Simulation summary

Crystal & Space group & Case & measured & Functional & Remark & Highest Γ-point phonon frequency [cm⁻¹] \\
\hline
ordered SrZr0.5Ti0.5O3 & Amm2, No. 38 & - & - & MACE-MPA-0 (machine-learned potential) & without LO-TO splitting & 770 \\
Sn2Au3Sb2 & Cm, No. 8 & - & - & PET-OMat-S (machine-learned potential) & without LO-TO splitting & 131 \\
ZnSnTeSe & R3m, No. 160 & - & - & PBE & without LO-TO splitting & 214 \\
ordered Hg0.5Zn0.5Te & P6_3mc, No. 186 & - & - & Stillinger-Weber (force field) & without LO-TO splitting & 266 \\
ordered AlSb0.5As0.5 & Pmn2_1, No. 31 & - & - & LDA & without LO-TO splitting & 364 \\
SnZnTi2 & Pmmm, No. 47 & at a pressure of 3 GPa & - & PET-OMat-S (machine-learned potential) & without LO-TO splitting & 259 \\
tetragonal SrTiO3 & I4/mcm & - & SrTiO3 (cubic perovskite, Pm-3m): highest zone-centre phonon 546 cm⁻¹ (earlier experimental reports) & r2SCAN & without LO-TO splitting & 835 \\
Pt3Ir3Mn2B2 & P4mm, No. 99 & - & - & MACE-MPA-0 (machine-learned potential) & without LO-TO splitting & 734 \\
altaite (lead telluride) & - & -1% strain applied along the [001] axis & unstrained PbTe (rocksalt, Fm-3m): highest zone-centre phonon 25.81 cm⁻¹ (single crystal, 100 K, inelastic neutron scattering) & PBE & without LO-TO splitting & 41 \\
Ga3InN3As & Cm, No. 8 & - & - & LDA & without LO-TO splitting & 608 \\
niccolite (nickel arsenide) & - & at a pressure of 10 GPa & - & PBEsol & without LO-TO splitting & 332 \\
Cd4SSeTe2 & Pm & -1.5% biaxial strain in the (001) plane & - & PET-OMat-S (machine-learned potential) & without LO-TO splitting & 247 \\
strontium cerate & P3m1, No. 156 & - & - & MACE-MPA-0 (machine-learned potential) & without LO-TO splitting & 492 \\
ordered Ga0.25Al0.75P0.5As0.5 & Pm, No. 6 & biaxially strained by -1% in the (001) plane & - & PBE & without LO-TO splitting & 427 \\
GeSiO4 & P-421m & - & - & PBEsol & without LO-TO splitting & 873 \\
AlCuNb2 & Pmmm, No. 47 & biaxially strained by +1% in the (001) plane & - & PBEsol & without LO-TO splitting & 347 \\